Computed values

crystal	symmetry	system	theory	remark	calculated band gap [eV]	experimental value
orthorhombic Ge1 Si3 V2	Amm2, No. 38	on the lattice of W2GeSi3	HISS	-	0.00	-
double perovskite Cs$_{2}$NaInCl$_{6}$	-	-	M06-HF	-	10.35	optical gap = 4.9 eV (powder, UV-vis absorption)
tetragonal Ba1 F1 Se2 Y1	P4/mmm, No. 123	-3% biaxial strain in the (001) plane	r²SCAN	-	1.87	-
Ca3SiO	Imma	-	WC	doubtful: the gap is so narrow that the bands may be crossed or inverted	0.03	band gap = 0.87 eV (powder, diffuse reflectance)
Al7As2Sb5	R3m	-	HSE	-	1.12	-
KPd2H	Fd-3m	-	PBEsol0	-	1.53	-
tetragonal Cu1 Ge2 La1 Zn1	I$\bar{4}$m2, No. 119	-	HISS+SOC	-	0.00	-
tetragonal Au2 Cu1 In1	P4/mmm, No. 123	-	HSE	-	0.00	-
PtInSi	F-43m	-	HSE	-	0.00	-
tetragonal Cu1 Fr5 O2 Te1	P4/mmm, No. 123	-2% biaxial strain in the (110) plane	r2SCAN+D3(BJ)-ATM	-	0.58	-
Sn4S2Se5Te	P3m1	-	HSE	-	0.00	-
tetragonal Al1 Ca3 N3	P4/mmm, No. 123	+2% uniaxial strain along [001], other dimensions held	GGA-PBEsol	-	0.00	-
chalcopyrite AuInS$_{2}$	-	-	SCAN	-	0.00	-
trigonal Al1 In1 P2	P3m1, No. 156	-2.25% uniaxial strain along [0001], other dimensions held	TASK	-	2.44	In0.5Al0.5P (zincblende random alloy, F-43m): smallest direct gap = 2.6 eV (film, low-temperature optical absorption)
monoclinic C2 Ge1 Si8 Sn1	Cm, No. 8	-	r2SCAN+SOC	doubtful: it relaxed to a cell whose proportions differ from the given one's by over 8%	0.00	-
Na3CdH5	I4/mcm	-	HSE	-	4.03	-